First-principles data

Y2BaN2 (I4/mmm) was studied in SevenNet-l3i5 (machine-learned potential), where its elastic constant C11 equals -43.91 GPa, its elastic constant C12 equals 256.7 GPa, its elastic constant C13 equals 18.39 GPa, its elastic constant C33 equals 24.91 GPa and its elastic constant C44 equals 10.99 GPa.
Within PET-OMAD-S (machine-learned potential), Ti4N5 (I4/m) is found to have a volume of 10 Å³ per atom.
AlNb3 (Immm) was studied in PBEsol+DMFT, where its calculated band gap equals 0.0 eV. As measured, AlNb3 (phase not stated) has a band gap of 0 eV (a metal, no gap).
C6H9N3Se2 (P21) was studied in r2SCAN+D3(BJ), where its hole mass (harmonic mean over directions) equals 3.136 m_e.
TiMgGe2O7 (C2) was studied in DFT (PBEsol), where its hole mass (harmonic mean over directions) equals 1.496 m_e.
C6H8Al2O4 (P-1) (+2% strain along the [001] axis, no transverse cell relaxation) was studied in GW (G0W0@HSE06), where its calculated smallest direct gap equals 5.961 eV.
Cu2LaYS4 (I-4m2) was studied in PET-MAD-S 1.6 (machine-learned potential) (remark: without LO-TO splitting), where its highest zone-center phonon frequency equals 297 cm⁻¹.
AsRhF6 (R-3) was studied in MS-PBEl, where its volume equals 14 Å³ per atom.
Tl5MgAu6Ba2 (Pm) was studied in DFT (r2SCAN), where its density of states within about 0.4 eV of the Fermi level equals 0.398 states/eV per atom.
Within hybrid DFT (HSE06), HfCuIr2Co2Al2 (P-4m2) is found to have a calculated band gap of 0.0 eV.
AgSc2CSn (P4/mmm) was studied in AM05, where its reflectance at 589 nm equals 47.98 %, its refractive index at 589 nm equals 3.093, its extinction coefficient at 589 nm equals 2.651, its refractive index at 193 nm equals 1.479 and its extinction coefficient at 193 nm equals 1.865.
Zn2Fe5Cr (I4/mmm) was studied in DFT (PBEsol) (remark: doubtful), where its shear modulus (Hill average) equals 113.4 GPa, its Young's modulus (Hill average) equals 285.0 GPa, its elastic constant C11 equals 297.2 GPa, its elastic constant C12 equals 165.2 GPa, its elastic constant C13 equals 144.4 GPa and its elastic constant C33 equals 265.0 GPa.
Si8C2SnGe5 (Fmm2) (applied [100]–[010] shear of +2.25%) was studied in DFT (r2SCAN), where its calculated band gap equals 0.0 eV.
Os2SrO6 (P63/mcm) was studied in DFT-LDA, where its volume equals 13 Å³ per atom.
Within MACE-MPA-0 (machine-learned potential), Al3PtAu2 (P4/mmm) (remark: doubtful: it relaxed to a cell whose proportions differ from the given one's by over 8%) is found to have a formation energy of -0.5 eV per atom.
Within DFT (PBEsol), CsCl-type PbSe is found to have a formation energy of -0.3 eV per atom. In the lab, PbSe (Fm-3m) shows a formation enthalpy of -99.26 kJ/mol (powder, oxide-melt solution calorimetry).
Within DFT-LDA, Nb3GeO6 (P6322) (+1.6% biaxial strain in the (0001) plane, other dimensions held) is found to have a calculated band gap of 0.0 eV.
Pd3MoSi5 (P3m1) was studied in DFT (PBEsol), where its bulk modulus equals 149 GPa.
Within DFT (PBEsol), MoIrCo3Ni3 (P-4m2) is found to have a density of states within about 0.2 eV of the Fermi level of 1.257 states/eV per atom and a spin polarisation near the Fermi level of -18.73 %.
SnAl2GaPtSc3Ge (Ima2) was studied in DFT-LDA, where its density of states within about 0.4 eV of the Fermi level equals 0.495 states/eV per atom.
CdP2 (Pna21) (3 GPa) was studied in DFT (PBEsol), where its volume equals 22 Å³ per atom. When CdP2 (Pna21) at ambient pressure is measured, the volume is 23.07 Å³/atom (diffraction).
La2PAs (P4/mmm) was studied in hybrid DFT (HSE06) (remark: doubtful: the gap is so narrow that the bands may be crossed or inverted), where its calculated smallest direct gap equals 0.077 eV.
Within DFT-LDA, a 2D form of ZrS2 (using the SnS2 cell parameters) is found to have an ionization potential of 6.6 eV.
SnPb4S5 (R-3m) was studied in DFT (r2SCAN), where its calculated band gap equals 0.4 eV. As measured, Pb0.8Sn0.2S (alloy, Pnma) has a band gap of 1.22 eV (295 K, diffuse reflectance).